DFT results

formula, symmetry, method, remark, result, lab value
K3I5, P4/mmm, r²SCAN+rVV10, -, volume 48 Å3/atom, -
NaMn2SbTe, P1, r²SCAN+rVV10, -, formation energy from the elements -0.5 eV atom⁻¹, -
TiSnTe, P4/nmm, r2SCAN meta-GGA, -, total magnetic moment per atom 0.0 μ_B/atom, -
TiV2Sn, Fm-3m, r2SCAN meta-GGA, -, volume 17 Å3/atom, -
NH4PBr3Cl, P-1, r²SCAN+D4, -, total magnetic moment per atom 0.0 μ_B/atom, -
Li2O, P4/nmm, the RPA on the volume (on PBEsol's orbitals), -, volume in the random-phase approximation 8.09 Å3/atom, Li2O (Fm-3m): volume 8.23 Å³/atom (diffraction)
EuBr3, Cmcm, r2SCAN meta-GGA, -, maximum on-site magnetic moment 6.37 μB; magnetisation μ0M 0.56 T; abs(P(EF)) 83 %; E(lowest non-FM order) − E(FM) 1 meV per magnetic atom, -
Pt3FeCa2, P63/mmc, r2SCAN meta-GGA, -, total magnetic moment per atom 0.6 μ_B/atom, -
CsOH, Cmc21, HSE06 hybrid DFT, -, calculated min. direct gap 5.43 eV, -
Ba3VO5, I4/mcm, GGA-PBE, -, formation energy from the elements -2.7 eV atom⁻¹, -
ScKSiO4, I-4, r2SCAN meta-GGA, -, total magnetic moment per atom 0.0 μ_B/atom, -
GdInO3, P63cm, r2SCAN meta-GGA, the magnetic order is undecided, maximum on-site magnetic moment 6.87 μB; magnetisation μ0M 0.38 T; E(lowest non-FM order) − E(FM) -3 meV per magnetic atom, -
RbNaO, P4/nmm, G0W0@r²SCAN, -, calculated difference between the direct and fundamental G0W0 band gaps without excitonic effects 0.13 eV, -
CrNaBr3, P-1, r²SCAN+rVV10, -, crystallographic density Dx 3.90 g/cm^3; formation energy ΔEcp relative to the most competing phases 41 meV atom⁻¹; cohesive energy per atom 3.14 eV atom⁻¹, -
MnCuRbSe2, I-4m2, HSE06 hybrid DFT, -, calculated E_gap 2.5 eV, -
LiGeTaO5, C2/c, GGA-PBE, -, formation energy from the elements -2.3 eV atom⁻¹, -